DFT results

* Cd7 Cu1 in Fmmm: r²SCAN (remark: doubtful: it relaxed to a cell whose proportions differ from the given one's by over 8%) volume 20.4 A^3/atom
* Co4 Hf1 Sc3 in Pmmm: PBEsol volume 14.7 A^3/atom
* Bi2 Cu1 Na1 O2 S2 in P-4m2: r2SCAN+D3(BJ) volume 16.8 A^3/atom
* ordered Sn0.4Ge0.6Se in Immm, +1.5% (001) biaxial strain: PBEsol volume 23.8 A^3/atom
* O4 P1 Y1 in I41/amd: HSE06 volume 10.0 A^3/atom [measured: volume 11.87 Å³/atom (diffraction)]
* Ti5Ni3 in P4/mmm, -1.2% biaxial strain in the (001) plane: MEAM (force field) volume 14.1 A^3/atom
* Cu6 S5 Se1 in R3m: PBEsol volume 17.2 A^3/atom
* Ag7 Cu1 in Fm-3m: PBEsol volume 16.0 A^3/atom
* Ba1 Nd1 Pt4 in F-43m: MACE-MPA-0 (machine-learned potential) volume 20.8 A^3/atom
* Mn3 Ni1 Pd2 in Imma: r²SCAN volume 14.2 A^3/atom
* O3 S1 Zn4 in I-42m: r²SCAN volume 13.5 A^3/atom
* Fe4 Ti5 W1 in P4/mmm, under 4 GPa pressure: PBEsol volume 12.8 A^3/atom